Task: estimate the r²SCAN result for Ga2InP3 (Cmc2_1).
Answer: atomic volume 22.0 Å3/atom

Q: What does SCAN+rVV10 give for ScGaN2 (R-3m)?
A: The atomic volume is 10.3 Å3/atom.

Task: estimate the MACE-MPA-0 (machine-learned potential) result for In2Ti2N (R-3m).
Answer: atomic volume 16.6 Å3/atom

Q: What does GGA-PBEsol give for Sr2Zn3Ge (Pmm2)?
A: The atomic volume is 24.2 Å3/atom.

Q: What does r²SCAN+D3(BJ)+SOC give for zinc-blende ZnTe (biaxially strained by -1.5% in the (001) plane)?
A: The atomic volume is 27.7 Å3/atom.
As measured, unstrained ZnTe (F-43m) has a volume of 28.22 Å³/atom (diffraction).

Task: estimate the PET-OMat-S (machine-learned potential) result for NiSc2Sb (Amm2).
Answer: atomic volume 20.3 Å3/atom

Task: estimate the r²SCAN result for In2AsBi (I-42d).
Answer: atomic volume 33.1 Å3/atom

Q: What does GGA-PBEsol give for Hf3CdN4 (Pm-3m)?
A: The atomic volume is 11.8 Å3/atom.

Task: estimate the PET-OMat-S (machine-learned potential) result for Al4Cu2NiCoPt2 (Cm).
Answer: atomic volume 14.7 Å3/atom

Task: estimate the r²SCAN-L result for TaAu5 (C2/m) (+3% biaxial strain in the (001) plane).
Answer: atomic volume 18.4 Å3/atom

Task: estimate the rVV10 result for 1T-NbSe2 (P-3m1).
Answer: atomic volume 22.7 Å3/atom
In the lab, NbSe2 (P-6m2) shows a volume of 22.24 Å³/atom (diffraction).

Task: estimate the PET-MAD-S 1.6+D3(BJ) (machine-learned potential) result for 1T-SnSe2 (+2% strain applied along the [0001] axis).
Answer: atomic volume 26.5 Å3/atom
When unstrained SnSe2 (P-3m1) is measured, the volume is 25.74 Å³/atom (diffraction).

Task: estimate the GGA-PBEsol result for ScSbO4 (Cmmm) (-0.8% strain applied along the [010] axis).
Answer: atomic volume 11.8 Å3/atom

Task: estimate the optB88-vdW result for Sn2Co (Fm-3m).
Answer: atomic volume 20.9 Å3/atom
Measurements on Sn2Co (I4/mcm) find a volume of 18.42 Å³/atom (diffraction).

Q: What does Stillinger-Weber (force field) give for ZnS (P63mc) (at 5 GPa)?
A: The atomic volume is 18.9 Å3/atom.
When ZnS (8-layer polytype, P63mc) at ambient pressure is measured, the volume is 19.71 Å³/atom (diffraction).

Q: What does OFR2 give for AlZnAsTe (R3m)?
A: The atomic volume is 25.1 Å3/atom.